| crystal | space group | case | measured | theory | remark | εs |
|---|---|---|---|---|---|---|
| gallium(II) oxide (GaO) | Imm2 | - | - | r2SCAN+D3(BJ)-ATM | - | 7.6 |
| potassium hexafluoroarsenate(V) (KAsF6) | R-3 | uniaxial strain ε = -3% along [0001] | - | r²SCAN | - | 5.0 |
| SiGe | P21 | -3% uniaxial strain along [100], other dimensions held | - | r²SCAN | - | 21.7 |
| Li1 Nb1 Os1 Pb1 | F-43m | - | - | LDA | doubtful | 49.6 |
| Bi2 O6 Sn1 Zn1 | R3 | - | - | r2SCAN+D3(BJ)-ATM | - | 34.6 |
| Ag2 O4 Rb2 Th1 | C2/m | cell parameters taken from Rb2Na2ThO4 | - | GGA-PBEsol | - | 12.9 |
| La3LuO6 | P3m1 | - | - | r²SCAN | - | 24.3 |
| Ruddlesden–Popper Sr3Ti2O7 | I4/mmm | - | static permittivity = 57.9 (Ruddlesden-Popper n=2, ceramic, 300 K, dielectric measurement) | r2SCAN+D3(BJ) | - | 95.0 |